Computed values

## CdO (Fm-3m), -1.6% biaxial strain in the (001) plane
DFT-PBEsol results
remark: without LO-TO splitting
highest Γ-point phonon frequency: 303 cm⁻¹
measured: unstrained CdO (rocksalt, Fm-3m): highest zone-centre phonon = 262 cm⁻¹ (infrared measurements)

## CaSn2Se3 (P-3m1)
DFT-PBEsol results
VRH shear modulus G: 30.44 GPa
VRH-averaged elastic modulus E: 76.96 GPa
single-crystal elastic constant C11: 91.16 GPa
single-crystal elastic constant C12: 28.18 GPa
single-crystal elastic constant C13: 42.02 GPa

## cubic Mo6RhCu (Pm-3, No. 200)
MACE-MPA-0 (machine-learned potential) results
bulk modulus K: 281 GPa

## orthorhombic VPd (Pmma, No. 51), -0.75% uniaxial strain along [100]
MACE-MPA-0 (machine-learned potential) results
ΔE vs. the undeformed cell: 0.532 meV/atom
uniaxial normal stress (compression negative): -1.607 GPa

## tetragonal Li2CuSbS4 (I-4, No. 82)
DFT-PBEsol results
heat of formation: -0.7 eV/atom

## tetragonal AgCuAl2Te4 (I-4, No. 82), +1% biaxial strain in the (100) plane
DFT (LDA) results
calculated E_gap: 0.9 eV

## tetragonal HgCu4 (I4/m, No. 87), -2% uniaxial strain along [110]
SG4 results
calculated E_gap: 0.0 eV

## monoclinic Sn3PbCl8 (Cm, No. 8)
DFT-HSE06 results
calculated E_gap: 3.8 eV